DFT results

orthorhombic CuFe₂Ge₂ (Pmma), neutral iron-on-germanium antisite (Fe_Ge) (6-fold site), 30-atom supercell, elemental reference states by DFT-PBEsol (remark: doubtful) -> formation enthalpy 1.56 eV
monoclinic ordered Hf₀.₅Ti₀.₅SSe (C2/m) by r²SCAN+D3(BJ) -> enthalpy of formation -1.57 eV/atom
B2 ScPt by DFT-r2SCAN -> atomic volume 17.7 Å3/atom; vs measured: volume 17.45 Å³/atom (diffraction)
(10-10) hexagonal Ca₃AuIn₃Ge₂ surface (P-62m), d_slab = 12.7 Å by DFT-r2SCAN -> average nearest-neighbor distance 2.872 Å, film thickness (nucleus to nucleus) 11.51 Å, minimum interatomic distance 2.727 Å
tetragonal V₇Pt (I4/mmm) by MEAM (force field) (remark: without LO-TO splitting) -> maximum zone-center phonon frequency (no LO-TO splitting) 260 cm^-1
BaIrP (Cmce), (001) surface, 15.4 Å film by DFT-PBEsol -> work function Φ 4.02 eV
HfIrSn, slab cut parallel to the (110) plane, roughly 9 Å in thickness, outermost Ir sites occupied by Ru by PBEsol+DMFT -> largest local d moment surviving at long times in the paramagnet 0.112 μ_B, highest instantaneous on-site magnetic moment of the d electrons 1.463 μ_B, quasiparticle mass renormalization 1.052
tetragonal ordered Mg₀.₂₅Hg₀.₂₅Zn₀.₅Te (I-42m) by DFT-HSE06 -> atomic volume 31.6 Å3/atom
RuB2 (Pmmn) by DFT-r2SCAN -> density of states N(E) averaged over approximately E_F ± 0.4 eV 0.230 states/eV per atom
ScTl5S4 (C2/m), sheet, 2 layers by DFT-HSE06 (remark: doubtful: the cells may differ in a second way, such as a distortion that only some of them made, so their differences needn't come from the stated change) -> valence band maximum below the vacuum level 4.75 eV
rhombohedral Ba₄Pd₄LiAg₃Zn₄ (R3m) by DFT (LDA) (remark: doubtful: it includes the strain energy of another functional's geometry) -> BaPdAgZn–BaPdLiZn mixing energy (R3m endmembers as reference) -6.562 meV atom⁻¹
(100) monoclinic AuIn₆Bi₂ surface (P2/m), d_slab = 13.4 Å by DFT-r2SCAN -> density of states N(E) averaged over approximately E_F ± 0.2 eV 0.395 states/eV per atom
tetragonal iron disilicide, osmium incorporated on the iron sublattice (Os_Fe), on 1 of 8 sublattice sites by TM -> density of states N(E) averaged over approximately E_F ± 0.4 eV 0.386 states/eV per atom
tetragonal Sr₂Ag₃AlSn₄ (P-4m2), neutral vacant silver site (Va_Ag) (5-fold site), calculated in a cell of 30 atoms by HISS -> density of states N(E) averaged over approximately E_F ± 0.4 eV 0.250 states/eV per atom
C15 TiCr₂, manganese incorporated on the titanium sublattice (Mn_Ti), on 1 of 8 sublattice sites by LAK (remark: doubtful: it includes the strain energy of another functional's geometry) -> substitution energy E_sub 1.15 eV
Hf4SbAs2P (P-6m2), Sn substituting for Sb, 1 in 4 by DFT-r2SCAN -> length of lattice vector a 3.804 Å, unit-cell parameter c 12.96 Å, ⟨d_NN⟩ (dopant site, 6-fold coordination) 2.909 Å, relative change in volume per atom 0.115 %
(100) orthorhombic AISe surface, d_slab = 7.3 Å by optB88-vdW (remark: doubtful: it includes the strain energy of another functional's geometry) -> surface energy 0.39 J/m2
Zr3Ti3GaSb2 (P-62m) by r²SCAN+SOC -> density of states N(E) averaged over approximately E_F ± 0.4 eV 0.506 states/eV per atom
orthorhombic ordered Sn₀.₁₂₅Ge₀.₁₂₅Si₀.₇₅ (Pmm2), carbon incorporated on the germanium sublattice (C_Ge), on 1 of 4 sublattice sites by HISS -> calculated largest eigenvalue gap in the neighborhood of the Fermi level 0.833 eV, calculated occupied-unoccupied gap 0.833 eV
L12 Pd3Sn (Pm-3m), Y substituting for Sn, 1 in 8 by WC (remark: doubtful: it includes the strain energy of another functional's geometry) -> substitution energy E_sub -1.27 eV
SrCa4S5 (C2/m), (010) surface, 8.1 Å film by DFT-PBEsol -> surface energy 0.95 J/m2
MgNiO3 (Pnma), (001) surface, 9.7 Å film by DFT-HSE06 -> E_vac − E_CBM 5.93 eV
trigonal ordered W₀.₅Mo₀.₅AlN₂ (P3m1) by DFT-PBEsol -> frequency of the lowest Γ-point optical mode (negative values denote imaginary frequencies) 73.54 cm^-1
Li2S (P63/mmc), (11-20) surface, 3.9 Å film by DFT-PBEsol -> E_vac − E_CBM 1.68 eV
Zr2Co6B (Fm-3m), neutral B vacancy, 36-atom cell by DFT-HSE06 -> density of states N(E) averaged over approximately E_F ± 0.4 eV 0.366 states/eV per atom, spin polarisation of the electronic states near the Fermi level -49.52 %, cell spin magnetic moment 19.36 μ_B, highest spin moment of any atom 1.394 μ_B
(010) orthorhombic MnFe₃Co surface (Imm2), d_slab = 7.0 Å by DFT-PBEsol (remark: doubtful) -> work function Φ 4.87 eV
NbPd2, (110) film, about 9 Å thick, with Hf for the outermost Nb by HSE12s -> density of states N(E) averaged over approximately E_F ± 0.2 eV 0.440 states/eV per atom
rhombohedral HfZrSnS₆ (R3), two-dimensional crystal, number of layers: 3 by HSE06+D3 -> calculated band gap 1.59 eV
chalcopyrite zinc tin diarsenide by SOGGA11 -> modulus of rigidity (Hill average) 24.86 GPa, aggregate Young's modulus Y (VRH) 65.73 GPa, C11 81.40 GPa, C12 51.63 GPa, C13 50.89 GPa, C33 84.65 GPa; vs measured: Young's modulus 98 GPa
monoclinic RbAg₃Se₂ (C2/m) by revTPSS (remark: doubtful: it includes the strain energy of another functional's geometry) -> enthalpy of formation -0.39 eV/atom
trigonal Ti₃Pd₄In₂ (P-3m1) by LDA+SOC -> total magnetic moment per atom 0.02 μB per atom
tetragonal FePt₂Au (P4/mmm) by EAM (force field) (remark: doubtful: it relaxed to a cell whose proportions differ from the given one's by over 8%; without LO-TO splitting) -> maximum zone-center phonon frequency (no LO-TO splitting) 227 cm^-1